DFT results

Sc2FeRu (P4/mmm, tetragonal)
functional: HSE06
density of states within about 0.4 eV of the Fermi level: 0.379 states/eV per atom
spin polarisation near the Fermi level: 14.56 %
largest spin moment on one atom: 3.101 μB

FeNi3 (P4/mmm, tetragonal)
functional: PBEsol+SOC
remark: not the ground state
net magnetic moment: 0.08 μB per atom
experimental value: FeNi3 (Cu3Au type, Pm-3m): saturation moment per atom = 1.2 μB (ordered, approximate)

YInGe2O7 (C2, monoclinic), under biaxial strain of +2% in the (001) plane
functional: HSE06+BSE
refractive index at 589 nm with excitons: 1.959

Ta3Co2Rh3 (Cmmm, orthorhombic)
functional: r2SCAN
volume: 14.4 Å³ per atom

tetragonal yttrium niobate
functional: PBEsol
theoretical band gap: 3.83 eV
experimental value: YNbO4 (monoclinic fergusonite, C2/c): band gap = 4.55 eV (powder, UV-vis diffuse reflectance)

CuAgAl10 (C2/m, monoclinic)
functional: rev-vdW-DF2
density of states within about 0.4 eV of the Fermi level: 0.376 states/eV per atom

La2Cu2SbP (P-6m2, hexagonal)
functional: PBEsol
volume: 21.7 Å³ per atom

2H-tin disulfide (P-3m1, trigonal), +1.6% uniaxial strain parallel to [11-20]
functional: rev-vdW-DF2
lowest optical phonon at the zone centre (negative if imaginary): 187.0 cm⁻¹
mean lattice thermal conductivity at 300 K: 8.685 W/(m K)
lattice thermal conductivity across the c axis at 300 K: 11.97 W/(m K)
lattice thermal conductivity along the c axis at 300 K: 2.106 W/(m K)
mean lattice thermal conductivity at 300 K with a single isotope of each element: 8.840 W/(m K)
experimental value: SnS2 (P-3m1): thermal conductivity = 3.45 W/(m K) (nanostructure, 16 nm, in the basal plane, 295 K, microfabricated thermoelectric measurement platform)

Ga4BAs5 (R3m), +0.5% uniaxial strain along [11-20]
functional: r2SCAN
lowest optical phonon at the zone centre (negative if imaginary): 48.93 cm⁻¹

SnGe5 (Imm2, orthorhombic), under biaxial strain of +1.5% in the (010) plane
functional: r2SCAN
remark: without LO-TO splitting
highest zone-center phonon frequency: 278 cm⁻¹

LiLaTe2 (P3m1, trigonal)
functional: LDA (VWN)
theoretical smallest direct gap: 1.909 eV

Pd3Ag (Cmmm, orthorhombic)
functional: N12
density of states within about 0.2 eV of the Fermi level: 1.131 states/eV per atom
mean Fermi velocity: 3.240 10⁵ m/s